Calculated properties

| compound | symmetry | case | theory | remark | result | measured |
|---|---|---|---|---|---|---|
| W2GeSn3 | Cm | - | PET-OMAD-S (machine-learned potential) | - | isotropic shear modulus μ (Hill approximation) 98.63 GPa; Young's modulus (Voigt–Reuss–Hill average) 242.2 GPa; νH 0.228; longitudinal acoustic velocity (polycrystalline average) 4.798 km s⁻¹; transverse elastic wave velocity in the polycrystal 2.848 km s⁻¹; elastic Debye temperature θD 357.4 K | - |
| strontium orthogermanate (Sr2GeO4) | I4/mmm | - | GGA-PBEsol | - | isotropic shear modulus μ (Hill approximation) 77.30 GPa; Young's modulus (Voigt–Reuss–Hill average) 193.3 GPa; νH 0.250; longitudinal acoustic velocity (polycrystalline average) 6.369 km s⁻¹; transverse elastic wave velocity in the polycrystal 3.675 km s⁻¹; elastic Debye temperature θD 517.6 K | - |
| LaYSbBi | R3m | [11-20] axis strained uniaxially by +2% | r2SCAN meta-GGA | - | cell volume per atom 33.6 Å³/atom | - |
| Y-Au-Hg compound Y4AuHg | P4/mmm | in the unit cell of Y4AuZn | MACE-MPA-0 (machine-learned potential) | - | bulk modulus K 60 GPa | - |
| Yb-Mn-Pb compound YbMn2Pb2 | I4/mmm | - | PBEsol+SOC | not the ground state; 4f moments left out | magnetization M 1.05 μB per atom | - |
| CH4N2Se | P-421m | biaxial ε∥ = +3%, (001) plane | HSE06+D3 | - | computed smallest direct gap 4.771 eV | - |
| BaPb5 | P6/mmm | - | WC | - | near-Fermi-level density of states (DOS, window half-width ≈ 0.2 eV) 0.481 states/eV per atom | - |
| Sr-Au-Sn compound Sr2Au6Sn | C2/m | - | r2SCAN meta-GGA | - | near-Fermi-level density of states (DOS, window half-width ≈ 0.2 eV) 0.258 states/eV per atom | - |
| Ti-Ag-Al compound TiAg2Al | Fm-3m | in the unit cell of TiCu2Al | PBEsol+SOC | - | near-Fermi-level density of states (DOS, window half-width ≈ 0.2 eV) 0.521 states/eV per atom; avg. Fermi velocity vF 4.459 10⁵ m/s | - |
| Hg-Pt-Ga compound Hg2Pt2Ga | P4/mbm | - | PET-OMat-S (machine-learned potential) | without LO-TO splitting | maximum zone-center phonon frequency (no LO-TO splitting) 211 cm^-1 | - |
| titanium molybdenum nitride Ti2Mo2N3 | I4/mmm | - | GGA-PBEsol | - | near-Fermi-level density of states (DOS, window half-width ≈ 0.2 eV) 0.383 states/eV per atom | - |
| Ru4Ni5 | I4/mmm | - | GGA-PBEsol | - | minimum optical phonon frequency ω_min at the Γ point (imaginary modes negative) 135.3 cm^-1 | - |
| TiPt3S4Se4 | P3m1 | at 1 GPa | GFN1-xTB (tight binding) | doubtful: it relaxed to a cell whose proportions differ from the given one's by over 8% | cell volume per atom 17.4 Å³/atom | - |
| In3AlGaP2As3 | Pm | - | HSE06 hybrid DFT | - | computed smallest direct gap 1.040 eV | - |
| selenious anhydride (SeO2) | Pmc21 | biaxial ε∥ = +1%, (010) plane | rev-vdW-DF2 | doubtful: it relaxed to a cell whose proportions differ from the given one's by over 8% | cell volume per atom 14.4 Å³/atom | unstrained SeO2 (P42/mbc): volume = 14.58 Å³/atom (139 K, diffraction) |
| L12 Fe3Ga | - | [111] axis strained uniaxially by +0.75% | optPBE-vdW | - | cell volume per atom 12.3 Å³/atom | unstrained Fe3Ga (Pm-3m): volume = 12.67 Å³/atom (diffraction) |
| C5FeO5 | C2/c | pressure: 4 GPa | r²SCAN+D3(BJ) | - | cell volume per atom 12.5 Å³/atom | C5FeO5 (C2/c) at ambient pressure: volume = 16.01 Å³/atom (diffraction) |
| C24H56BiI9N4 | P-1 | [010] axis strained uniaxially by -1.5% | HSE06 hybrid DFT | - | computed band gap Eg 2.92 eV | unstrained C24H56BiI9N4 (P-1): optical gap = 1.58 eV (absorption onset) |
| Y-Cu-Ag-In compound Y4CuAg2In | R-3m | - | SOGGA | - | cell volume per atom 22.8 Å³/atom | - |
| HfZr2S2Te3Se | P1 | Cm configuration, 44% heteroatomic pairs | r2SCAN meta-GGA | - | computed band gap Eg 0.00 eV | - |
| ZnAl3AsTe4 | P1 | - | mBJ | doubtful | average electron effective mass 0.43 m0 | - |
| V-Mn-Co-Ni compound VMnCoNi | Pmmm | - | DFT-LDA | - | bulk modulus K 268 GPa | - |
| niobium cobalt silicide NbCo3Si5 | I-4m2 | - | PET-OMat-S (machine-learned potential) | - | bulk modulus K 168 GPa | - |
| ZrSi | Cmmm | - | r2SCAN meta-GGA | - | ρ 5.418 g/cm³; mean NN distance 2.729 angstrom; lattice parameter a 3.920 angstrom; unit-cell edge length b 4.913 angstrom; lattice parameter c 3.797 angstrom; mean distance between the zirconium site and the 12 closest atoms 2.992 angstrom | ZrSi (phase not stated): density = 5.65 g/cm³ (X-ray) |